Calculated properties

As measured, unstrained GeI2 (P-3m1) has a band gap of 2.59 eV (optical measurement). Calculations on CdI2-type GeI2 [P-3m1] (+1.5% biaxial strain in the (0001) plane) with TASK yield a calculated band gap of 2.78 eV. With DD-r2SCANH, we obtain for AgTlI2 [#140] (at 4 GPa) a calculated band gap of 2.11 eV. Calculations on ordered Si0.75Ge0.25 [#12] with DFT-HSE06 yield a calculated band gap of 0.82 eV. With DFT-PBEsol, we obtain for AlNiP [#187] (on the lattice of MgNiP) a calculated band gap of 0.00 eV.